DFT results

crystal & space group & system & observed & theory & remark & result \\
\hline
MgNi$_{4}$Ga$_{3}$ & R$\bar{3}$m, #166 & pressurized to 8 GPa & - & DFT-r2SCAN & - & density of states within about 0.2 eV of the Fermi level 0.412 states/eV per atom \\
PbSiGe$_{2}$ & Pmm2, #25 & +0.75% (001) biaxial strain & - & LAK & - & density of states within about 0.2 eV of the Fermi level 0.040 states/eV per atom \\
CuInSn2O6 & R3 & - & - & SCAN+rVV10 & doubtful: it includes the strain energy of another functional's geometry & formation energy -1.61 eV per atom \\
TiPt$_{2}$S$_{6}$ & R$\bar{3}$, #148 & pressurized to 6 GPa & - & HSE06+D3 & - & lattice constant a 5.914 Å; lattice constant c 15.11 Å; density 6.861 g/cm³; mean distance to the nearest neighbour 2.364 Å; shortest distance from S to its first shell of neighbours 2.361 Å; longest distance from S to its first shell of neighbours 2.393 Å \\
Sr$_{4}$CaZn & P4/mmm, #123 & -3.6% (001) biaxial strain & - & DFT-r2SCAN & - & strain normal to the (001) plane 2.703 % \\
Hf2WS5Te & P3m1 & - & - & MACE-MPA-0 (machine-learned potential) & doubtful: it includes the strain energy of another functional's geometry & formation energy -0.99 eV per atom \\
Rb$_{2}$CaF$_{2}$I$_{2}$ & I4/mmm, #139 & - & - & DFT-r2SCAN & - & volume 29.5 Å³ per atom \\
Pt2GeSn & Pmmn & - & - & DFT-r2SCAN & - & lattice constant a 3.981 Å; lattice constant b 5.426 Å; lattice constant c 6.907 Å; density 12.94 g/cm³; mean distance to the nearest neighbour 2.605 Å \\
ordered Cs$_{0.5}$Na$_{0.5}$ZnP & P4mm, #99 & - & - & PBEsol+SOC & - & calculated smallest direct gap 0.512 eV \\
Rb$_{2}$MgCl$_{2}$Br$_{2}$ & I4/mmm, #139 & - & - & DFT-PBEsol & - & volume 30.0 Å³ per atom \\
Sn$_{3}$S$_{2}$Te$_{4}$ & P3m1, #156 & uniaxially strained by +1.5% along [11$\bar{2}$0] & - & mBEEF & - & density of states within about 0.2 eV of the Fermi level 0.287 states/eV per atom \\
NbPt$_{2}$ & Fd$\bar{3}$m, #227 & lattice fixed to that of NbNi$_{2}$ & - & DFT-r2SCAN & - & bulk modulus 796 GPa \\
ZrTlAl$_{2}$ & P4/mmm, #123 & - & - & vdW-DF2 & - & volume 21.3 Å³ per atom \\
C$_{12}$H$_{4}$I$_{4}$O$_{2}$S$_{4}$ & P$\bar{1}$, #2 & pressurized to 1.5 GPa & C12H4I4O2S4 (P-1) at ambient pressure: volume 17.76 Å³/atom (300 K, diffraction) & DFT (LDA) & - & volume 14.2 Å³ per atom \\
HfZr$_{2}$PtSe$_{8}$ & C2/m, #12 & - & - & PET-OMat-S+D3(BJ) (machine-learned potential) & - & highest zone-centre vibration of the computed cell 251.4 cm⁻¹; energy relative to the P2/m order 28.69 meV/atom \\
Tl$_{3}$GaAlSb$_{5}$ & Imm2, #44 & +0.8% (010) biaxial strain & - & DFT-PBEsol & - & volume 33.7 Å³ per atom \\
YGaGe & P6$_{3}$/mmc, #194 & - & - & DFT-PBEsol & - & formation energy -0.68 eV per atom \\
MnSnF$_{6}$ & P$\bar{1}$, #2 & - & - & DFT-PBEsol & doubtful & hole mass (harmonic mean over directions) 2.663 m_e \\
Ni$_{2}$AgSn & Amm2, #38 & - & - & SevenNet-0 (machine-learned potential) & doubtful: it relaxed to a cell whose proportions differ from the given one's by over 8% & volume 15.3 Å³ per atom \\
Ge$_{3}$ZnS$_{4}$ & R$\bar{3}$m, #166 & lattice fixed to that of Sn$_{3}$ZnS$_{4}$ & - & DFT-HSE06 & - & calculated band gap 0.98 eV \\
Cu2SnTe3 & Cc & Cc order & - & DFT-r2SCAN & - & density of states within about 0.4 eV of the Fermi level 0.183 states/eV per atom; energy relative to the Imm2 order 1.199 meV/atom \\
lonsdaleite Ge & - & (11$\bar{2}$0)-plane biaxial strain: +4.5%, cell clamped out of plane & - & DFT-r2SCAN & - & mean distance to the nearest neighbour 2.506 Å; shortest distance from Ge to its first shell of neighbours 2.506 Å; longest distance from Ge to its first shell of neighbours 2.571 Å \\
MgAg$_{2}$MnO$_{4}$ & P2/m, #10 & -2.25% (001) biaxial strain & - & PBEsol+DMFT & - & calculated band gap 1.50 eV \\
Ge2Sn3S2Se8 & P3m1 & - & - & r²SCAN+D3(BJ) & doubtful & lattice constant c 30.51 Å \\
WSnO4 & Pnna & - & volume 13.65 Å³/atom (diffraction) & DFT-PBEsol & - & volume 13.6 Å³ per atom \\
BaSr$_{2}$Li$_{4}$ & Immm, #71 & - & - & DFT-PBEsol & without LO-TO splitting & highest zone-center phonon frequency 285 cm⁻¹ \\
BaSeCl & C2/m, #12 & - & - & SevenNet-l3i5 (machine-learned potential) & - & volume 33.1 Å³ per atom \\
Sn$_{2}$TeS$_{6}$ & P$\bar{3}$1m, #162 & - & - & r²SCAN+D3(BJ) & - & hole mass (harmonic mean over directions) 1.377 m_e; shear modulus (Hill average) 19.34 GPa; Young's modulus (Hill average) 48.61 GPa; elastic constant C11 115.3 GPa; elastic constant C12 36.68 GPa \\
Cs2NaLi2Br5 & P1 & +3% uniaxial strain along [100] & - & TASK & - & mean electron effective mass 0.43 electron masses \\
ordered Hg$_{0.4}$Zn$_{0.6}$S$_{0.4}$Se$_{0.6}$ & Imm2, #44 & - & - & B3LYP & - & calculated band gap 1.10 eV \\
FeO$_{2}$Br & C2/m, #12 & - & - & DFT-r2SCAN & - & volume 13.1 Å³ per atom \\
V3Mo2Cr4 & P-3m1 & at 15 GPa & - & DFT-r2SCAN & - & volume 12.2 Å³ per atom \\